Task: estimate the r2SCAN meta-GGA result for the (110) surface of TcN (Pm-3m).
Answer: work function Φ 4.27 eV

Q: What does r2SCAN+rVV10 give for BaCo₃O₆ (No. 63)?
A: The bulk modulus B_0 is 128 GPa.

Task: estimate the r2SCAN meta-GGA result for LaNi₂Ru₃ (No. 191).
Answer: rigidity modulus 53 GPa and E 144 GPa

Task: estimate the r2SCAN meta-GGA result for Ti₃Si (No. 86).
Answer: mass density 4.35 g/cm^3, E_hull (compound itself excluded from the hull) 8 meV atom⁻¹, cohesive energy (E_coh) 5.21 eV per atom and N(E_F) 0.69 per eV per atom

Task: estimate the r2SCAN+rVV10 result for the (0001) surface of Ba₂MgCl₆ (No. 147).
Answer: IP 7.04 eV

Q: What does r2SCAN meta-GGA give for CuInSeS (No. 24)?
A: The bulk modulus B_0 is 67 GPa.

Q: What does r2SCAN meta-GGA give for Ni₁₈ZnGa₁₁Al₆ (No. 189)?
A: The net spin moment is 0.00 μB/atom.

Q: What does r2SCAN meta-GGA give for BaTh₂S₄ (No. 63)?
A: The calculated band gap is 0.00 eV.

Q: What does HSE06 hybrid DFT give for indium(II) telluride (No. 194)?
A: The calculated smallest direct gap is 1.08 eV and the calculated E_g (with SOC) is 0.89 eV.
Experimentally, InTe (P63/mmc) has a band gap of 2.1 eV (film, 1 layer, scanning tunnelling spectroscopy) and a band gap of 1.8 eV (film, 2 layers, scanning tunnelling spectroscopy).

Task: estimate the r2SCAN meta-GGA result for indium(III) tungstate (No. 230).
Answer: net spin moment 0.00 μB/atom

Task: estimate the r2SCAN+rVV10 result for the (211) surface of Re₂OsGeAs₆ (No. 139).
Answer: work function Φ 4.86 eV

Task: estimate the RPBE result for NiCu2 (Immm) (remark: −0.49 eV on another face).
Answer: RPBE ΔE_ads(*H) -0.26 eV

Task: estimate the r2SCAN+rVV10 result for the (112̄0) surface of LiNbSeS (No. 160).
Answer: surface energy σ 1.60 J m-2

Task: estimate the r2SCAN meta-GGA result for Li8Ag32IF39 (P4).
Answer: net spin moment 0.00 μB/atom

Task: estimate the G0W0@r2SCAN (with r2SCAN's spin-orbit coupling added) result for ZnGeO3 (P3112).
Answer: calculated minimum direct band gap (G0W0+SOC) 4.77 eV and calculated offset of the smallest direct gap above the band gap in G0W0 with SOC 0.08 eV

Task: estimate the r2SCAN meta-GGA result for Ta₆Ru₆AsTe₂₃ (No. 8).
Answer: E_hull (compound itself excluded from the hull) 24 meV atom⁻¹ and N(E_F) 0.16 per eV per atom

Task: estimate the r2SCAN meta-GGA result for Y₄Sc₃Pd₄ (No. 36).
Answer: largest local moment 0.17 μB, magnetization 0.07 T and modulus of the electron spin polarization P(E_F) 21 %

Task: estimate the HSE06+D3 result for CuHgSeBr (Pmma).
Answer: calculated band gap 2.00 eV

Task: estimate the a calculation of effective masses (r2SCAN on HSE06's structure, without spin-orbit coupling) result for SiC (P6cc).
Answer: CB to CB+1 separation ΔE at the CBM k-point 0.60 eV, minimum energy spacing between the highest and second-highest valence bands near the band edge 0.17 eV, effective hole mass m_h* along the direction of smallest mass 0.86 m₀, maximum eigenvalue of the hole effective-mass tensor 1.18 m₀, splitting between the spin-up and spin-down valence band maxima 0.00 eV and energy separation to the next band at the valence band maximum 0.52 eV
As measured, SiC (4H, P63mc) has a hole mass of 1 m_e (300 K).

Task: estimate the r2SCAN meta-GGA result for the (001) surface of Ta₉Au₂ (No. 129).
Answer: surface energy σ 1.68 J m-2

Q: What does r2SCAN meta-GGA give for TaMnSb (No. 129)?
A: The rigidity modulus is 31 GPa and the E is 84 GPa.

Task: estimate the r2SCAN+rVV10 result for KPt₂Te₃ (No. 166).
Answer: rigidity modulus 16 GPa and E 40 GPa

Q: What does r2SCAN meta-GGA give for the (11-21) surface of La2CuAl3 (P6/mmm)?
A: The surface energy σ is 1.06 J m-2.

Task: estimate the r2SCAN meta-GGA result for LiTiTa₃N₅ (No. 25).
Answer: rigidity modulus 198 GPa and E 482 GPa